Computed values

crystal  space group  system  experiment  functional  remark  result
TiTaGe2Si2 (100)  #5  6.4 Å thick  -  WC  -  work function 4.22 eV
body-centered cubic Mo (001)  -  9.5 Å thick  -  DFT (LDA)  -  average DOS within approximately ±0.2 eV of the Fermi level 0.974 states/eV per atom
ZrS2 (100)  #29  9.6 Å thick  -  DFT (LDA)  doubtful: it includes the strain energy of another functional's geometry  γ_surf 1.13 J m-2
MoReNi4  C2/m  (100) surface, 7.6 Å film  -  DFT-PBEsol  -  calculated energy band gap 0.00 eV
AuCdSn8 (010)  #21  5.9 Å thick  -  DFT (LDA)  doubtful: it includes the strain energy of another functional's geometry  γ_surf 0.57 J m-2
InGaSe2  #186  2D sheet, 3-layer-thick film  -  optB88-vdW  doubtful  harmonic average of the effective mass of holes over crystal directions 1.595 m₀
AuAg (11-20)  #187  8.8 Å thick  -  EAM (force field)  -  γ_surf 1.12 J m-2
CuSe2 (110)  #58  7.9 Å thick  -  DFT-PBE  -  γ_surf 0.39 J m-2
InGaAsSb (11-20)  #156  4.4 Å thick  -  DFT-PBE  -  γ_surf 0.24 J m-2
rocksalt PbTe  -  -  formation enthalpy -70.6 kJ/mol (at 298 K)  WC  -  E_f -0.37 eV/atom
C40 VSi2 (0001)  -  10.5 Å thick  -  PET-OMat-S (machine-learned potential)  -  γ_surf 1.98 J m-2
Hf2TiC3 (001)  #71  14.3 Å thick  -  DFT-PBEsol  -  work function 3.51 eV
WGeSi  Cmcm  (001) surface, 11.5 Å film  -  DFT (LDA)  -  γ_surf 2.30 J m-2
HfZrTiN3  P3m1  (11-20) surface, 4.7 Å film  -  DFT-r2SCAN  -  work function 3.14 eV
Hf2TiCN2  #156  neutral N-site vacancy (next to 6 Hf), 24-site supercell  -  DFT-r2SCAN  -  average outward displacement of the defect's nearest neighbors 0.023 Å; largest displacement of a host atom 0.029 Å
TiSnO4  Cmmm  (010) surface, 6.7 Å film  -  DFT-PBE  -  conduction band minimum below the vacuum level 5.08 eV
SnSb2Te4  #166  -  formation enthalpy -143.6 kJ/mol, or -0.2126 eV/atom (powder, 298 K, EMF of concentration cells)  rVV10  -  E_f -0.18 eV/atom
cubic InN  -  -  -  optB88-vdW  -  Hill-averaged shear modulus G_H 46.14 GPa; E_Hill 121.5 GPa; C11 143.4 GPa; C12 93.49 GPa; C44 69.57 GPa; ν (Hill average) 0.316
TiZrPTe2  #160  -  -  PBE+D2  -  average DOS within approximately ±0.2 eV of the Fermi level 0.444 states/eV per atom
WSSe  #8  2D sheet, number of layers: 1  -  DFT (LDA)  -  conduction band minimum below the vacuum level 3.95 eV
B2 RuAl  -  -  formation enthalpy -120 kJ/mol  DFT (LDA)  doubtful: it includes the strain energy of another functional's geometry  E_f -0.62 eV/atom
PbFCl  #194  -  PbFCl (tetragonal, P4/nmm): formation enthalpy -534 kJ/mol, or -1.84 eV/atom  DFT-PBE  -  E_f -1.74 eV/atom
HfTaO4  #123  -  -  DFT (LDA)  doubtful  average DOS within approximately ±0.4 eV of the Fermi level 0.551 states/eV per atom
TiTa  Cmmm  (100) surface, 9.7 Å film  -  DFT-PBE  -  average DOS within approximately ±0.2 eV of the Fermi level 1.525 states/eV per atom